Computed values

Compound	Space group	Case	Theory	Remark	Result	experiment
titanium diselenide	-	2D slab, under an in-plane biaxial strain of -1%	DFT-PBE	-	lowest optical phonon frequency at Γ (imaginary shown as negative) 121.9 cm⁻¹	-
Sb2SeTe2	-	2D slab, under an in-plane biaxial strain of +2.4%	DFT (LDA)	-	lowest optical phonon frequency at Γ (imaginary shown as negative) 50.08 cm⁻¹	-
PbSnTe2	R-3m	-	DFT-PBE	-	lowest optical phonon frequency at Γ (imaginary shown as negative) -34.51 cm⁻¹	-
SrKCO3F	P-6m2	under uniaxial strain of +4.5% in the [0001] direction	DFT-PBEsol	-	lowest optical phonon frequency at Γ (imaginary shown as negative) 62.13 cm⁻¹; average ε∞ 2.340; n∞ (orientational average) 1.530; birefringence Δn (ne − no) -0.123	unstrained SrKCO3F (P-6m2): size of the birefringence = 0.1049 (at 1064 nm, refractive indices measured at five wavelengths)
SiGe	R-3m	-1% isotropic strain within the (0001) plane	DFT-PBE	-	lowest optical phonon frequency at Γ (imaginary shown as negative) 84.53 cm⁻¹	-
Ti2LaKO6	Fm-3m	-	DFT-PBE	-	lowest optical phonon frequency at Γ (imaginary shown as negative) -157.8 cm⁻¹; average ε∞ 6.728; n∞ (orientational average) 2.594; birefringence Δn (ne − no) 0.000	-
vanadium disulfide	P-3m1	-	rev-vdW-DF2	-	lowest optical phonon frequency at Γ (imaginary shown as negative) 249.0 cm⁻¹	-
titanium ditelluride	-	2D slab	MACE-MPA-0 (machine-learned potential)	-	lowest optical phonon frequency at Γ (imaginary shown as negative) 86.41 cm⁻¹	-
CuAlI4	-	sheet	PBE+D3(BJ)	-	lowest optical phonon frequency at Γ (imaginary shown as negative) -124.5 cm⁻¹	-
PbSiGe2	P3m1	using the SnSiGe2 cell parameters	DFT-PBE	-	lowest optical phonon frequency at Γ (imaginary shown as negative) 26.67 cm⁻¹	-
GeSnSbCl	Amm2	-	PET-OMAD-S (machine-learned potential)	-	lowest optical phonon frequency at Γ (imaginary shown as negative) 42.39 cm⁻¹	-
SnAgN	P6_3mc	-	PET-OMat-S (machine-learned potential)	-	lowest optical phonon frequency at Γ (imaginary shown as negative) -51.36 cm⁻¹	-
CuAgCl2	P3m1	+1.2% isotropic strain within the (0001) plane	GFN1-xTB (tight binding)	-	lowest optical phonon frequency at Γ (imaginary shown as negative) 40.50 cm⁻¹	-
VMoTi2Si4	Pmm2	-	PET-OMat-S (machine-learned potential)	-	lowest optical phonon frequency at Γ (imaginary shown as negative) 125.4 cm⁻¹	-
Pt3Cs2S2Se2	Fmm2	under uniaxial strain of -1.5% in the [100] direction	DFT-PBEsol	-	lowest optical phonon frequency at Γ (imaginary shown as negative) 43.89 cm⁻¹	-
Al2InBP4	P3m1	-	GFN1-xTB (tight binding)	-	lowest optical phonon frequency at Γ (imaginary shown as negative) 42.01 cm⁻¹	-
Ir2TlPb2	P-3m1	-	PET-OMat-S (machine-learned potential)	-	lowest optical phonon frequency at Γ (imaginary shown as negative) 47.13 cm⁻¹	-
GaAlN2	P3m1	-1% biaxial strain in the (0001) plane	DFT-PBEsol	-	lowest optical phonon frequency at Γ (imaginary shown as negative) 178.6 cm⁻¹	-
lead hexachloroplatinate	R-3m	-	SevenNet-l3i5 (machine-learned potential)	doubtful: it relaxed to a cell whose proportions differ from the given one's by over 8%	lowest optical phonon frequency at Γ (imaginary shown as negative) 11.30 cm⁻¹	-
wurtzite MgTe	P63mc	-0.5% biaxial strain in the (0001) plane	DFT-PBE	-	lowest optical phonon frequency at Γ (imaginary shown as negative) 39.01 cm⁻¹; average ε∞ 5.543; n∞ (orientational average) 2.354; birefringence Δn (ne − no) 0.026	-
thallium bismuth sulfide	R-3m	under uniaxial strain of -1.2% in the [11-20] direction	DFT-PBEsol	-	lowest optical phonon frequency at Γ (imaginary shown as negative) 43.07 cm⁻¹	-
InAlPSb	Pmm2	+1.2% uniaxial strain along [001]	PBEsol+D3(BJ)	-	lowest optical phonon frequency at Γ (imaginary shown as negative) 59.29 cm⁻¹	-
AlB2	P6/mmm	-4.5% biaxial strain in the (0001) plane, other dimensions held	MACE-MPA-0 (machine-learned potential)	-	lowest optical phonon frequency at Γ (imaginary shown as negative) 259.9 cm⁻¹	-
tungsten disulphide	P6_3/mmc	+2% isotropic strain within the (0001) plane	r2SCAN+D3(BJ)-ATM	-	lowest optical phonon frequency at Γ (imaginary shown as negative) 23.11 cm⁻¹	-